DFT results

r2SCAN predicts that tetragonal ZrGeSb (P4/nmm) (+1% [001] uniaxial strain) has a DOS near EF (about ±0.2 eV) of 0.321 states/eV per atom, a strain energy of 1.297 meV per atom and an axial stress under uniaxial loading (tensile positive) of 1.871 GPa.

r²SCAN+D4 predicts that NaCuC2 (P4/mmm) (+2% biaxial strain in the (110) plane, other dimensions held) has a minimum optical phonon frequency ω_min at the Γ point (imaginary modes negative) of 98.94 1/cm.

LDA predicts that NiCu2Sn (Amm2) (remark: doubtful: it includes the strain energy of another functional's geometry) has a ΔHf of -0.03 eV per atom. When NiCu2Sn (alloy, Fm-3m) is measured, the formation enthalpy is -56.39 kJ/mol (298 K, tin solution drop calorimetry).

SCAN gives orthorhombic AlGaBAs₃ (C222₁) a V/N of 19.3 A^3/atom.

PBEsol predicts that monoclinic CdNa₂SiSe₂Te₂ (C2) has a reciprocal of the direction-averaged inverse hole effective mass of 0.977 m_0, a Voigt–Reuss–Hill shear modulus of 9.63 GPa, an isotropic Young's modulus in the Voigt–Reuss–Hill (VRH) scheme of 25.80 GPa, a ν (Hill average) of 0.340 and a speed of sound (longitudinal, polycrystalline) of 2.954 km s⁻¹.

PBEsol predicts that tetragonal barium silver bromide (BaAg₂Br₈) (I422) (+2% [110] uniaxial strain) has a minimum optical phonon frequency ω_min at the Γ point (imaginary modes negative) of 34.39 1/cm.

HSE06 gives tetragonal Ga₄NPAs₂ (I-4) a calculated electronic band gap of 1.26 eV.

HSE12s gives rhombohedral Al₃InPSb₃ (R3m) (keeping the GaAl₃PSb₃ lattice) a calculated min. direct gap of 1.151 eV.

RPA@r²SCAN predicts that triclinic LiMgBO₃ (lithium magnesium borate) (P-1) has a ΔHf of -2.77 eV per atom.

HSE06+D3(BJ) gives rhombohedral V₂CSe₂ (R-3m) a calculated electronic band gap of 0.00 eV.

PBEsol predicts that double perovskite strontium aluminum niobate (+1.5% [111] uniaxial strain) has a strain energy of 2.339 meV per atom and an axial stress under uniaxial loading (tensile positive) of 4.265 GPa.

SevenNet-l3i5 (machine-learned potential) gives trigonal Rb₂O (rubidium oxide) (P-3m1) a ΔHf of -0.93 eV per atom. In experiments on Rb2O (Fm-3m), the formation enthalpy is -1.17 eV/atom (298 K).